compound & symmetry & system & theory & remark & result & experiment \\
\hline
Cs2LiSbBr6 & P4/mmm & - & PET-OMat-S (machine-learned potential) & - & B0 13 GPa & - \\
fcc Ni & - & FM state & DFT (PBEsol) & - & total magnetic moment per atom 0.67 Bohr magnetons per atom & Ni (Fm-3m): saturation moment per atom 0.6 μB (bulk value) \\
Sc₂O₂Te & I4/mmm & in the Sc₂O₂Se lattice & DFT (PBE) & doubtful: the gap is so narrow that the bands may be crossed or inverted & calculated bandgap 0.07 eV & - \\
lime (CaO) & - & ε_biax = +3% in the (001) plane & r2SCAN+D3(BJ)-ATM & - & cell volume per atom 14.3 Å³/atom & unstrained CaO (Fm-3m): volume 13.97 Å³/atom (293 K, diffraction) \\
AlTaO4 & P-4m2 & - & r2SCAN meta-GGA & - & calculated direct band gap 3.509 eV & - \\
Ti3W9Al4 & C2 & - & DFT (PBEsol) & doubtful: it includes the strain energy of another functional's geometry & E_f -0.12 eV atom⁻¹ & - \\
RuNi₃Ge₄ & Pm & +3.6% uniaxial deformation along [001] & r2SCAN meta-GGA & - & DOS within ~0.2 eV of EF 0.257 states/eV per atom & - \\
In₂GaAlN₄ & P3m1 & under uniaxial strain of +2.4% in the [0001] direction, other dimensions fixed & DFT (PBEsol) & doubtful: the gap is so narrow that the bands may be inverted & electron effective mass m* 0.06 m₀ & - \\